Calculated properties

crystal & space group & system & measured & functional & remark & result \\
\hline
ordered Hf$_{0.25}$Ti$_{0.75}$Si & No. 6 & - & - & PBEsol & - & lattice constant a 5.035 Å; b-axis lattice constant 3.654 Å; c-axis lattice parameter 6.563 Å; volumetric mass density 5.976 g/cm³; average nearest-neighbour interatomic distance 2.492 Å; ∠(a, c) of the conventional cell 90.53 deg \\
RuNi$_7$Si$_4$ & No. 164 & at 5 gigapascals & - & BLYP & - & density of electronic states g(E) within roughly 0.4 eV on either side of the Fermi level 0.522 states/eV per atom \\
HfMoN$_2$ & No. 164 & under biaxial strain of +1% in the (0001) plane & - & LDA & - & lattice constant a 2.937 Å; c-axis lattice parameter 5.700 Å; volumetric mass density 11.79 g/cm³; average nearest-neighbour interatomic distance 2.203 Å; smallest first-neighbour distance of hafnium 2.239 Å; d$_{max}$ from Hf to its first coordination shell 2.239 Å \\
10H-zinc monosulfide & No. 186 & under biaxial strain of -1.5% in the (10$\bar{1}$0) plane & - & Stillinger-Weber (force field) & - & strain energy 3.044 meV per atom; half-trace of the in-plane stress tensor (compression negative) -1.775 GPa \\
wurtzite GaN & P63mc & +1.6% biaxial strain in the (10-10) plane & unstrained GaN (P63mc): volume = 11.52 Å³/atom (diffraction) & Tersoff (force field) & - & volume 11.6 Å³/atom \\
BAlPSb & No. 156 & - & - & PBEsol & - & volume 17.6 Å³/atom \\
scheelite-type silver(I) perrhenate & - & under biaxial strain of +3.6% in the (100) plane & unstrained AgReO4 (I41/a): a = 5.366, c = 11.845 Å (powder XRD), density = 6.933 g/cm³ & r²SCAN & - & c-axis lattice parameter 11.96 Å; volumetric mass density 6.920 g/cm³; average nearest-neighbour interatomic distance 1.880 Å; smallest first-neighbour distance of silver 2.529 Å; d$_{max}$ from Ag to its first coordination shell 2.695 Å; (100) out-of-plane strain -3.665 % \\
CsCl-type RuSi & Pm-3m & +3% biaxial strain in the (110) plane & - & PET-MAD-S 1.6 (machine-learned potential) & without LO-TO splitting & highest optical phonon frequency at Γ 267 1/cm \\
WMoSe$_3$Te & No. 156 & at 3 gigapascals & - & PBE+D3(BJ) & - & lattice constant a 3.296 Å; c-axis lattice parameter 12.65 Å; volumetric mass density 8.986 g/cm³; average nearest-neighbour interatomic distance 2.554 Å; smallest first-neighbour distance of tungsten 2.533 Å; d$_{max}$ from W to its first coordination shell 2.535 Å \\
L12 LaPd$_3$ & No. 221 & - & - & revPBE & doubtful & density of electronic states g(E) within roughly 0.2 eV on either side of the Fermi level 0.260 states/eV per atom \\
MgSnSeTe & No. 160 & - & - & PET-OMat-S (machine-learned potential) & - & formation enthalpy -0.66 eV/atom \\
MoNbN & No. 156 & - & - & MACE-MPA-0 (machine-learned potential) & - & lowest ω$_{opt}$(Γ) (< 0 if imaginary) 111.0 1/cm \\